Calculated properties

Sr2CrSO6 [I4/m] / PBE+U / ΔE_f: -2.3 eV/atom
AuCu3-type Ga₃Sc / PBE / ΔE_f: -0.5 eV/atom
Ti₂Hf₂CN₃ [Cm] / PET-MAD-S 1.6 (machine-learned potential) / ΔE_f: -1.8 eV/atom
Ti₂ZrHfN₄ [Pmmm] / PBE / ΔE_f: -1.7 eV/atom
WCrSe4 [P-6m2] / rev-vdW-DF2 / ΔE_f: -0.5 eV/atom
TaGaSr₂O₆ [C2/m] / SCAN (remark: doubtful: it includes the strain energy of another functional's geometry) / ΔE_f: -3.1 eV/atom
VN [P4/nmm] / PET-MAD-S 1.6 (machine-learned potential) / ΔE_f: -1.2 eV/atom [experimental value: VN (B1, Fm-3m): formation enthalpy = -217.3 kJ/mol]
InB₄N₃As₂ [Cm] / r²SCAN+rVV10 (remark: doubtful: it includes the strain energy of another functional's geometry) / ΔE_f: -0.2 eV/atom
GeSi₆C₇ [R3m] / PBE / ΔE_f: -0.2 eV/atom
LaLuO3 [R-3c] / SevenNet-0+D3(BJ) (machine-learned potential) / ΔE_f: -3.7 eV/atom
V₄Hf₉Si [P6₃/mmc] / PBE / ΔE_f: -0.1 eV/atom
SiGe [Pm] / MACE-MPA-0 (machine-learned potential) / ΔE_f: 0.0 eV/atom
HgMoTa₂ [Fm3̄m] / PBEsol / ΔE_f: 0.3 eV/atom
TlCsF₃ [Pm3̄m] / SevenNet-0 (machine-learned potential) / ΔE_f: -2.2 eV/atom
MgLa6Zn [P4/mmm] / PBEsol / ΔE_f: 0.0 eV/atom
SiGeN₂F₂ [Cmmm] / PBE+D3(BJ) / ΔE_f: -1.1 eV/atom
CuLi₃O₃ [P4₂/mnm] / SevenNet-0 (machine-learned potential) / ΔE_f: -1.5 eV/atom
ZrAgS₂ [R3m] / PBEsol (remark: doubtful: it includes the strain energy of another functional's geometry) / ΔE_f: -1.0 eV/atom
CoIrRuNb [Pmmm] / PBEsol / ΔE_f: -0.3 eV/atom
Pt₂GeSi [Pmn2₁] / revPBE (remark: doubtful: it includes the strain energy of another functional's geometry) / ΔE_f: -0.5 eV/atom
FeTaO4 [C2/m] / r2SCAN / ΔE_f: -2.5 eV/atom
TiVGe2 [Pmm2] / PET-OMat-S (machine-learned potential) / ΔE_f: -0.3 eV/atom
MoW₂O₉ [P4/mmm] / RPBE / ΔE_f: -2.0 eV/atom
Sr2Co6As5 [I4/mmm] / PBE / ΔE_f: -0.5 eV/atom
NaCl-type YAs / revTPSS (remark: doubtful: it includes the strain energy of another functional's geometry) / ΔE_f: -1.7 eV/atom [experimental value: formation enthalpy = -324 kJ/mol (298 K, thermochemical tables)]
Cu₂Ru [Fm3̄m] / PBE / ΔE_f: 0.9 eV/atom
Sn₄Si₄C₅Ge₃ [P3m1] / optB88-vdW (remark: doubtful: it includes the strain energy of another functional's geometry) / ΔE_f: 0.4 eV/atom
Gd2O3 [C2/m] / PBE / ΔE_f: -3.4 eV/atom [experimental value: Gd2O3 (Ia-3): formation enthalpy = -1820 kJ/mol]
TiTaSi₂ [Pmmm] / PET-OMat-S (machine-learned potential) / ΔE_f: -0.4 eV/atom
LuScO₃ [R3] / RPBE (remark: doubtful: it includes the strain energy of another functional's geometry) / ΔE_f: -3.3 eV/atom
B₃PSb₂ [I4̄m2] / PBE / ΔE_f: 0.3 eV/atom
AlIrCoTi [Pmmm] / PBE / ΔE_f: -0.7 eV/atom